Calculated properties

Calculations on CClF3 (Cmc21) with optB88-vdW yield a calculated band gap of 6.1 eV. With PET-OMat-S (machine-learned potential), we obtain for tetragonal HfV2In (#123) (remark: not the ground state) an energy of formation of 0.1 eV/atom. Calculations on hexagonal Ni3Sn (under uniaxial strain of +2% in the [11-20] direction) with PET-MAD-S 1.6 (machine-learned potential) yield a volume of 13 Å³/atom. In the lab, unstrained Ni3Sn (P63/mmc) shows a volume of 12.89 Å³/atom (diffraction). Calculations on orthorhombic Hf2Ti2Mn3Ir (#47) with GGA-PBEsol yield a calculated band gap of 0.0 eV. Calculations on orthorhombic ordered HfSn0.5Ge0.5O4 (#65) with r2SCAN meta-GGA yield an energy of formation of -2.8 eV/atom. Calculations on cubic CsSbN2 (#227) with GGA-PBEsol (remark: doubtful: two programs disagree under PBEsol) yield a calculated band gap of 0.2 eV. Calculations on tetragonal YbLa2O4I (#123) with LAK (remark: 4f levels left out) yield a calculated smallest direct gap of 3.318 eV. Calculations on cubic Co11Si5 (#221) with HSE06 hybrid DFT yield a net moment of 1.1 μB/atom. Calculations on orthorhombic TiMnPdCd (#47) (biaxial ε∥ = -0.75%, (010) plane) with MS0 (remark: doubtful) yield a net moment of 0.4 μB/atom. With GGA-PBEsol, we obtain for orthorhombic SnPbTi2O6 (#38) a mean electron mass of 0.88 m_e. Calculations on Mn2CuGe (P4/mmm) (spins up-down-up-down) with DFT-LDA yield a net moment of 0.0 μB/atom. With v2-sregTM, we obtain for tetragonal YTiPt6 (#123) a density of states within about 0.2 eV of the Fermi level of 0.475 states/eV per atom. Calculations on RbYBiH (R3m) with r2SCAN meta-GGA yield a volume of 38 Å³/atom. With BEEF-vdW, we obtain for hexagonal Na3Ba3As2Bi (#189) (under 1.5 GPa) a volume of 32 Å³/atom. With MN15-L, we obtain for tetragonal Fe5Co2Pt (#119) (remark: doubtful: the cells may differ in a second way, such as a distortion that only some of them made, so their differences needn't come from the stated change) a net moment of 2.3 μB/atom. With r2SCAN meta-GGA, we obtain for MnP-type MoAs (under uniaxial strain of +1.5% in the [010] direction) a calculated band gap of 0.0 eV. With GGA-PBEsol, we obtain for tetragonal MnAu5Sb (#123) a bulk modulus of 122 GPa. With SOGGA11, we obtain for Co3Pt2 (P-3m1) (-0.75% biaxial strain in the (0001) plane) a density of states within about 0.2 eV of the Fermi level of 1.036 states/eV per atom, a spin polarisation near the Fermi level of -39.08 %, a largest spin moment on one atom of 1.854 μB, an energy relative to the unstrained cell of 2.455 meV/atom and a mean in-plane stress, positive in tension of -3.733 GPa. Calculations on rhombohedral Pd2CuAl4 (#166) with DFT-LDA yield a density of states within about 0.2 eV of the Fermi level of 0.298 states/eV per atom. With GGA-PBEsol, we obtain for monoclinic V3Pd7 (#12) (in the ferromagnetic phase) an energy of formation of -0.2 eV/atom. With GGA-PBEsol, we obtain for tetragonal ordered Nb0.75Ta0.25Ru (#123) an energy of formation of -0.2 eV/atom. Calculations on cubic HfPdPtAl (#216) with MACE-MPA-0 (machine-learned potential) yield an elastic constant C11 of 152.2 GPa, an elastic constant C12 of 169.7 GPa and an elastic constant C44 of 11.09 GPa. With GGA-PBEsol, we obtain for tetragonal MgTa2O6 (#136) (biaxial ε∥ = -1.5%, (001) plane) a hole mass (harmonic mean over directions) of 1.841 m_e, an energy relative to the unstrained cell of 5.536 meV/atom and a mean in-plane stress, positive in tension of -5.269 GPa. With SevenNet-0 (machine-learned potential), we obtain for rhombohedral Li3SbSSe3 (#160) a bulk modulus of 6 GPa.